Calculated properties

Zr3TiSe2Te6 [P2/m], +2% biaxial strain in the (001) plane; HSE06+D3(BJ); computed E<sub>g</sub>: 0.00 eV
GaAs [P4/nmm]; HSE06 hybrid DFT; computed E<sub>g</sub>: 0.00 eV [experiment: GaAs (phase not stated): band gap 1.42 eV (crystalline material)]
InGa [Cmcm]; GGA-PBEsol; computed E<sub>g</sub>: 0.00 eV
WOBr3 [C2/m], -1% uniaxial strain along [100]; HSE06 hybrid DFT; computed E<sub>g</sub>: 0.00 eV
Mo3 V2 Zr1 [#65], in the TiV<sub>2</sub>Mo<sub>3</sub> lattice; optB86b-vdW; computed E<sub>g</sub>: 0.00 eV
Mg1 Pb2 Sn1 Te4 [#10]; HSE06 hybrid DFT; computed E<sub>g</sub>: 0.40 eV
Al1 Ge1 Zn3 [#186]; HSE06 hybrid DFT; computed E<sub>g</sub>: 0.00 eV
rhombohedral Al4C3 [R-3m], +1% uniaxial strain along [11-20]; RS-DDH; computed E<sub>g</sub>: 2.06 eV [experiment: unstrained Al4C3 (R-3m): band gap 2.0 eV (approximate value)]
ordered Mg<sub>0.5</sub>Cd<sub>0.5</sub>S [#160]; B1WC; computed E<sub>g</sub>: 2.85 eV
AgAlCl<sub>4</sub> (silver tetrachloroaluminate) [#82]; PBE0; computed E<sub>g</sub>: 6.06 eV
F4 La2 S2 Sr1 [#139], (001) in-plane biaxial strain of +1%; HISS+SOC; computed E<sub>g</sub>: 3.14 eV
Br4 Cs2 I2 Te1 [#139]; r²SCAN-L; computed E<sub>g</sub>: 1.81 eV [experiment: Br4 Cs2 I2 Te1 (alloy, Fm-3m): band gap 1.73 eV (300 K, UV-vis absorption)]
Ge1 Rh2 Si1 Sr2 [#99]; HISS; computed E<sub>g</sub>: 0.00 eV
Cd2 Ga2 O5 [#160], in the Zn<sub>2</sub>Ga<sub>2</sub>O<sub>5</sub> lattice; HSE06 hybrid DFT; computed E<sub>g</sub>: 1.91 eV
Cd5 Mg2 Te7 [#160]; HISS; computed E<sub>g</sub>: 2.17 eV
HfZrAg [I4mm]; HSE06 hybrid DFT; computed E<sub>g</sub>: 0.00 eV
Hf2 Sb1 Ti1 [#123]; TPSS; computed E<sub>g</sub>: 0.00 eV
CrB-type niobium monoboride, +4.5% (010) biaxial strain, out-of-plane dimension fixed; OFR2; computed E<sub>g</sub>: 0.00 eV [experiment: unstrained NbB (B_f, Cmcm): band gap 0 eV (a metal, no gap)]
rock salt zirconium monocarbide; DFT-LDA; computed E<sub>g</sub>: 0.00 eV
La1 O6 Ta1 Zr1 [#163], in the LaTiTaO<sub>6</sub> lattice; DFT-LDA; computed E<sub>g</sub>: 4.10 eV
Al2 Ga3 P2 Sb3 [#160], (0001) in-plane biaxial strain of +0.5%; mTASK; computed E<sub>g</sub>: 1.42 eV
ScPdSn [F-43m], on the lattice of ScNiSn; GGA-PBEsol; computed E<sub>g</sub>: 0.00 eV
Ca3 Se4 Sn1 [#65]; optB88-vdW; computed E<sub>g</sub>: 2.05 eV
ordered Ga<sub>0.25</sub>Al<sub>0.75</sub>As [#215], (001) in-plane biaxial strain of -3%; optB86b-vdW; computed E<sub>g</sub>: 1.03 eV [experiment: unstrained Ga0.25Al0.75As (alloy, F-43m): band gap 2.0 eV (300 K, indirect, Schottky barrier photoresponse)]
SrO<sub>2</sub> (strontium peroxide) [#63], uniaxial strain ε = -3% along [100]; B3LYP; computed E<sub>g</sub>: 4.74 eV
Li1 Mg1 Na1 Te2 [#156]; r2SCAN meta-GGA; computed E<sub>g</sub>: 2.56 eV
Al3 As1 In1 Sb3 [#160]; HSE06 hybrid DFT; computed E<sub>g</sub>: 1.13 eV
Ge2 In1 O7 Y1 [#5], +2% (001) biaxial strain, out-of-plane dimension fixed; mTASK; computed E<sub>g</sub>: 4.75 eV
Ge1 Pt1 Zr1 [#216], under 1.5 GPa pressure; GGA-PBEsol; computed E<sub>g</sub>: 1.26 eV
BiSeCl [P63mc]; HSE06@PBE; computed E<sub>g</sub>: 1.84 eV
Ti1 W3 [#63]; HSE06 hybrid DFT; computed E<sub>g</sub>: 0.00 eV
VNb4N5 [P-6m2]; HISS; computed E<sub>g</sub>: 0.00 eV